First-principles data

Crystal  Space group  System  Theory  Remark  Ionization potential [eV]  experimental value
(010)-oriented Cd$_3$HgTe$_4$ surface  Cm, #8  4.6-Å-thick slab  LDA  -  5.58  -
(110)-oriented MgCdSe$_2$ surface  I$\bar{4}$2d, #122  6.4-Å-thick slab  PBE+D3(BJ)  -  5.87  -
(110)-oriented rock-salt MgS surface  -  3.7-Å-thick slab  PBEsol  -  5.44  -
(110)-oriented zinc-blende InSb surface  -  9.2-Å-thick slab  r2SCAN  -  4.79  ionisation energy = 4.77 eV (single crystal, (110) face, photoelectric threshold)
CsCl  -  (110) film, about 14 Å thick, with I for the outermost Cl  r2SCAN+D4  -  5.31  -
(11$\bar{2}$0)-oriented Sc$_2$InAlN$_4$ surface  P3m1, #156  8.7-Å-thick slab  HSEsol  -  5.11  -
(110)-oriented half-Heusler TiCoSb surface  F$\bar{4}$3m, #216  10.4-Å-thick slab  PBE  -  4.30  -
wurtzite CuCl  P63mc  (10-10) surface, 6.6 Å film  PBE  doubtful: the cells may differ in a second way, such as a distortion that only some of them made, so their differences needn't come from the stated change  5.19  -
MgTa2O6  P42/mnm  (100) surface, 4.7 Å film  PBEsol  -  8.07  -
InN  -  film, in (10$\bar{1}$0) orientation,, around 12 Å in thickness  PBE0@PBE  -  6.16  -
MgO  -  film, in (001) orientation,, around 10 Å in thickness  HSE06  -  6.35  -
Ga$_2$SeS  R3m, #160  2D form, 2 monolayers  LDA  doubtful  5.99  -
(001)-oriented B1 SrO surface  -  13.0-Å-thick slab  HSE06  -  4.55  -
WSSe  Pm  sheet, 1 layer  r2SCAN+D3(BJ)-ATM  doubtful  5.28  -
GeBi$_2$Te$_4$  R$\bar{3}$m, #166  2D form, 1-layer-thick film  SCAN  -  5.29  -
HfZrO4  Pc  (010) surface, 10.5 Å film  PBE  -  7.18  -
(001)-oriented InAlO$_3$ surface  C2/m, #12  11.7-Å-thick slab  PBE+D3(BJ)  -  6.32  -
(010)-oriented Mg$_4$ZnO$_5$ surface  Immm, #71  4.2-Å-thick slab  PBEsol  -  5.05  -
Sn2SSe  Pmc21  sheet, 2 layers  rev-vdW-DF2  doubtful  4.64  -
(11$\bar{2}$0)-oriented Al$_2$PSb surface  P3m1, #156  10.2-Å-thick slab  PBEsol  -  4.98  -
(11$\bar{2}$0)-oriented Cd$_2$SeTe surface  P3m1, #156  8.9-Å-thick slab  HSE06@PBE  -  6.02  -
Ge2SSe  Pmc21  sheet, 1 layer  r2SCAN+rVV10  -  4.77  Ge2SSe (alloy, Pnma): ionisation energy = 5.6 eV (XPS)
orthorhombic GeS  Pnma  sheet, 1 layer  optB86b-vdW  -  5.06  GeS (orthorhombic (GeS-type, Pnma)): ionisation energy = 5.7 eV (photoemission)
Ga$_2$TeSe  -  2D form  LDA  doubtful  5.14  -